{"compound": "BInN₂", "space_group": "P-62m", "method": "r²SCAN+rVV10", "atomic volume [Å³ per atom]": 12.2}
{"compound": "AlCoTi", "space_group": "P3m1", "method": "DFT (PBEsol)", "atomic volume [Å³ per atom]": 13.9}
{"compound": "ordered Zr₀.₅Ti₀.₅SSe", "space_group": "P3m1", "method": "r²SCAN+rVV10", "atomic volume [Å³ per atom]": 22.5}
{"compound": "AlAsBN", "space_group": "P3m1", "method": "SevenNet-0 (machine-learned potential)", "atomic volume [Å³ per atom]": 12.6}
{"compound": "ordered Sn₀.₆₂₅Ge₀.₃₇₅O", "space_group": "Cm", "method": "rVV10", "atomic volume [Å³ per atom]": 17.4}
{"compound": "Hf3Mo3CN5", "space_group": "P2/m", "method": "DFT (PBEsol)", "atomic volume [Å³ per atom]": 10.8}
{"compound": "Zn5S2Se2Te", "space_group": "I-4m2", "system": "+3% uniaxial strain along [001]", "method": "PET-MAD-S 1.6 (machine-learned potential)", "atomic volume [Å³ per atom]": 22.7}
{"compound": "RhPt2Ni", "space_group": "P3m1", "method": "PET-OMat-S (machine-learned potential)", "atomic volume [Å³ per atom]": 14.3}
{"compound": "MoN₂Zr", "space_group": "P-3m1", "method": "SevenNet-0 (machine-learned potential)", "atomic volume [Å³ per atom]": 11.0}
{"compound": "ordered Sc₀.₇₅In₀.₂₅N", "space_group": "Pm-3m", "method": "PET-OMAD-S (machine-learned potential)", "atomic volume [Å³ per atom]": 11.5}
{"compound": "W2MoN3", "space_group": "Amm2", "system": "-1% biaxial strain in the (001) plane", "method": "MACE-MPA-0 (machine-learned potential)", "atomic volume [Å³ per atom]": 9.7}
{"compound": "LaFePtGe2", "space_group": "I-4m2", "system": "+1.5% biaxial strain in the (001) plane", "method": "DFT (PBE)", "atomic volume [Å³ per atom]": 19.4}
{"compound": "ordered In₀.₅Ga₀.₅P", "space_group": "Cm", "system": "+0.5% biaxial strain in the (001) plane", "method": "DFT (PBEsol)", "atomic volume [Å³ per atom]": 22.7}
{"compound": "Co₂Cu", "space_group": "P-3m1", "system": "+1% biaxial strain in the (0001) plane", "method": "MACE-MPA-0 (machine-learned potential)", "atomic volume [Å³ per atom]": 11.5}
{"compound": "Cu2OS", "space_group": "P-6m2", "system": "at 10 GPa", "method": "DFT (PBEsol)", "atomic volume [Å³ per atom]": 11.0}
{"compound": "ordered SnSe₀.₅Te₁.₅", "space_group": "Pm", "method": "PET-MAD-S 1.6 (machine-learned potential)", "atomic volume [Å³ per atom]": 32.7}
{"compound": "CHfSiTi", "space_group": "R3m", "system": "+3% biaxial strain in the (0001) plane", "method": "r2SCAN meta-GGA", "atomic volume [Å³ per atom]": 14.8}
{"compound": "B₃InN₂P₂", "space_group": "P3m1", "method": "DFT-LDA", "atomic volume [Å³ per atom]": 12.6}
{"compound": "Nb₂S₅", "space_group": "C2/m", "method": "SevenNet-l3i5 (machine-learned potential)", "atomic volume [Å³ per atom]": 30.4}
{"compound": "CuZr", "space_group": "Cm", "system": "+1.6% uniaxial strain along [100]", "method": "DFT (PBEsol)", "atomic volume [Å³ per atom]": 16.9}
{"compound": "Ba₂Pb", "space_group": "Pnma", "method": "DFT (PBE)", "atomic volume [Å³ per atom]": 46.4}
{"compound": "ordered Cd₀.₂₅Zn₀.₂₅Hg₀.₅Te", "space_group": "P-42m", "method": "DFT-LDA", "atomic volume [Å³ per atom]": 31.8}
{"compound": "F₄KNaNi", "space_group": "Fmm2", "system": "+1% biaxial strain in the (110) plane", "method": "r2SCAN meta-GGA", "atomic volume [Å³ per atom]": 13.9}
{"compound": "ordered GeS₀.₂₅Se₀.₆₂₅Te₀.₁₂₅", "space_group": "Pm", "system": "+2% uniaxial strain along [100]", "method": "rev-vdW-DF2", "atomic volume [Å³ per atom]": 23.8}
{"compound": "ScGa4Al3N8", "space_group": "Pm", "system": "-2% uniaxial strain along [100]", "method": "PET-OMat-S (machine-learned potential)", "atomic volume [Å³ per atom]": 11.6}
{"compound": "MnFeNi6", "space_group": "P4/mmm", "system": "+1.5% biaxial strain in the (001) plane", "method": "DFT (PBE)", "atomic volume [Å³ per atom]": 11.4}
{"compound": "CInSSc", "space_group": "P3m1", "method": "DFT-LDA", "atomic volume [Å³ per atom]": 19.5}
{"compound": "potassium nonachlorodimolybdate(III)", "space_group": "P6₃/mmc", "method": "MACE-MPA-0+D3(BJ) (machine-learned potential)", "atomic volume [Å³ per atom]": 26.0, "measured": "K3Mo2Cl9 (P63/m): volume 25.91 Å³/atom (diffraction)"}
{"compound": "TiNiGePb", "space_group": "Pmn21", "method": "PET-OMat-S (machine-learned potential)", "atomic volume [Å³ per atom]": 18.7}
{"compound": "In4AsSb3", "space_group": "P3m1", "method": "DFT (PBE)", "atomic volume [Å³ per atom]": 34.8}
{"compound": "Mn₂Ti Laves phase", "system": "-1.2% biaxial strain in the (0001) plane", "method": "MACE-MPA-0 (machine-learned potential)", "atomic volume [Å³ per atom]": 12.5, "measured": "unstrained Mn2Ti (P63/mmc): volume 13.38 Å³/atom (diffraction)"}
{"compound": "Fe₃Mn", "space_group": "Pm-3m", "system": "+1% biaxial strain in the (001) plane", "method": "MACE-MPA-0 (machine-learned potential)", "atomic volume [Å³ per atom]": 11.1}